We ran hybrid DFT (HSE06) on Ge3Si3N8 (space group #6) and found that its calculated widest gap near the Fermi level is 4.909 eV and its calculated gap between filled and empty levels is 4.909 eV.

We ran MACE-MPA-0 (machine-learned potential) on Al5As2PSb2 (space group #5) and found that its bulk modulus is 69 GPa.

We ran DFT (PBEsol) on AlScBiLaO6 (space group #146) and found that its volume is 12.0 Å³/atom.

We ran DFT (PBE) on AlGaPSb (space group #160) (remark: without LO-TO splitting) and found that its highest zone-center phonon frequency is 362 cm-1.

We ran PW91 on the Mn_Cd defect in zinc blende cadmium(II) selenide (doped with 25% manganese) and found that its net spin moment of the cell is 5 μB and its largest spin moment on one atom is 4.680 μB.

We ran HSE03 on lanthanum oxide iodide (LaOI) (space group #129) and found that its calculated band gap is 4.29 eV. Measurements on it find a band gap of 4.82 eV (powder, diffuse reflectance).

When a (001) slab of lithium aluminium oxide (LiAlO2) (space group #92) (9.4 Å thick) is calculated with DFT-LDA, the calculated band gap is 3.80 eV.

We ran PET-OMat-S (machine-learned potential) on the neutral V_O defect in hexagonal dilithium peroxide (space group #194) (32-atom host supercell, Li-rich regime) and found that its formation energy is -2.04 eV.

When the (100) surface of LiGaS2 (space group Pmn21) (17.1 Å film) is calculated with DFT (PBEsol), the ionization energy is 5.99 eV.

We ran DFT (PBEsol) on a (110) slab of chalcopyrite SnBeAs2 (15.8 Å thick) and found that its surface energy is 0.85 J/m2.

We ran DFT (PBE) on the neutral H_i defect in strontium vanadium ruthenium oxide (Sr3VRuO7) (space group #107) (24 atoms per supercell, pure elements as reference) and found that its formation energy is 1.50 eV.

We ran hybrid DFT (HSE06) on the (110) surface of TiSnS4 (space group Imma) (7.6 Å film) (remark: doubtful: the cells may differ in a second way, such as a distortion that only some of them made, so their differences needn't come from the stated change) and found that its electron affinity is 5.37 eV.

We ran DFT (r2SCAN) on the (001) surface of rock-salt GeC (space group Fm-3m) (10.9 Å film) (remark: doubtful) and found that its density of states within about 0.2 eV of the Fermi level is 0.301 states/eV per atom.

We ran DFT (PBE) on the neutral V_Ba defect in tetragonal Ni2BaP4 (28 atoms per supercell, pure elements as reference) (remark: doubtful: it includes the strain energy of another functional's geometry) and found that its formation energy is 3.88 eV.

We ran r2SCAN+D3(BJ) on the N_O defect in montroydite (mercury monoxide) (space group #62) (on 1 of 16 sublattice sites) and found that its net spin moment of the cell is 1 μB and its largest spin moment on one atom is 0.656 μB.

We ran PET-OMAD-S+D3(BJ) (machine-learned potential) on TeSe5 (space group #1) and found that its highest zone-centre vibration of the computed cell is 234.8 cm⁻¹.